Computed values

r2SCAN+U gives Na4ZnO3 (Cc) an average volume per atom of 14.7 Å³ per atom. r2SCAN+rVV10, from the optical spectrum predicts that Y6CoBi2 (Imm2) has a ħω_p (Drude) of 1.22 eV. DFT (r2SCAN) predicts that Li3Ni4Ge2 (P-3m1) has a bulk modulus K of 110 GPa. r2SCAN's bands fitted to HSE06's (with spin-orbit coupling) gives Ca2P2Se6 (P21/c) an E_g used (HSE06+SOC) of 3.12 eV. HSEsol gives AgIn2AsS2 (I-4m2) an average volume per atom of 25.1 Å³ per atom. the Bethe-Salpeter equation for an X-ray absorption spectrum (on r2SCAN's bands) predicts that huntite-type YAB (element: O, site: O1) (remark: at one of O's 3 sites) has a σ_abs at the first O K-edge XAS peak (BSE) of 0.91 Mb. r2SCAN+U+rVV10 gives Cs3Mo2Br9 (P63/mmc) a ΔH_f of -1.47 eV per atom. hybrid DFT (HSE06) predicts that CaMnSnO4 (Pmc21) has a calculated direct gap E_g^dir of 3.13 eV, a density of 5.40 g/cc and a ΔE vs. competing phases of 27 meV per atom. HSE06, of the electrons alone, at long wavelengths predicts that Bi2Ga4O9 (Pbam) has an optical birefringence of 0.057 and a refr. index of 2.006. In experiments on it, the refractive index is 2.172 (at 580 nm, greatest principal value, prism method). r2SCAN+rVV10 gives ZnIn2SnP4 (I-42m) a ΔH_f of -0.30 eV per atom. DFT (r2SCAN) gives Hf2ZrGaC (Cmcm) an average volume per atom of 17.2 Å³ per atom. hybrid DFT (HSE06) predicts that Ba3B2S6 (C2/c) has a calculated direct gap E_g^dir of 3.13 eV and a calculated band gap in the presence of spin-orbit coupling of 3.12 eV. revTPSS predicts that Cs12K3Au4 (Im-3m) has a density of 2.70 g/cc and a Fermi-level density of states of 1.35 per eV per atom. DFT (r2SCAN) gives Cu3AsTe4 (I-42m) a calculated energy band gap of 0.00 eV. DFT (r2SCAN) gives PrAg2In (Fm-3m) an average volume per atom of 22.6 Å³ per atom. In the lab, PrAg2In (Fm-3m) shows a volume of 22.13 Å³/atom (diffraction). r2SCAN+rVV10 gives Y4Bi3Te (R-3m) a density of 7.51 g/cc, a ΔE vs. competing phases of 11 meV per atom, an atomization energy per atom of 4.69 eV per atom and a Fermi-level density of states of 0.25 per eV per atom.